Computed values

compound & symmetry & system & observed & functional & cell volume per atom [A^3/atom] \\
\hline
Br₃CsTl & #225 & - & - & SevenNet-l3i5 (machine-learned potential) & 41.8 \\
AlC₂Hf & #166 & biaxially strained by +2% in the (0001) plane & - & PBE & 11.6 \\
NTa & #194 & biaxially strained by -4.5% in the (0001) plane & unstrained NTa (P63/mmc): volume = 9.89 Å³/atom (diffraction) & optB88-vdW & 10.0 \\
hcp Ag & P63/mmc & +1.2% biaxial strain in the (10-10) plane & unstrained Ag (P63/mmc): volume = 17.81 Å³/atom (diffraction) & optB88-vdW & 17.7 \\
In2NP & P-6m2 & - & - & rVV10 & 25.5 \\
AlMg₂NiO₅ & #46 & - & - & PBE+U & 10.1 \\
Zr3N2O3 & Cmc21 & - & - & MACE-MPA-0 (machine-learned potential) & 14.8 \\
C₅PbSi₄ & #156 & - & - & r2SCAN & 11.7 \\
C₂TaZr & #227 & - & - & PBE & 12.1 \\
Sc6InN7 & R-3m & +1.5% biaxial strain in the (0001) plane & - & PBEsol & 11.6 \\
MoO₁₀V₂W & #81 & -1% [100] uniaxial strain & - & PET-OMat-S+D3(BJ) (machine-learned potential) & 13.5 \\
GaN & - & biaxially strained by +1.2% in the (0001) plane & unstrained GaN (P63mc): volume = 11.52 Å³/atom (diffraction) & Stillinger-Weber (force field) & 11.7 \\
IrPdSi₄Ti₂ & #6 & biaxially strained by -3% in the (001) plane & - & r2SCAN & 14.4 \\
TlBiS2 & P-6m2 & - & TlBiS2 (R-3m): volume = 26.59 Å³/atom (295 K, diffraction) & PBEsol & 29.3 \\
MnO & R-3m & - & MnO (Fm-3m): volume = 10.97 Å³/atom (diffraction) & r2SCAN & 10.8 \\
Ta5N6 & P63/mcm & +1% biaxial strain in the (0001) plane & unstrained Ta5N6 (P63/mcm): volume = 10.92 Å³/atom (diffraction) & PBEsol & 11.0 \\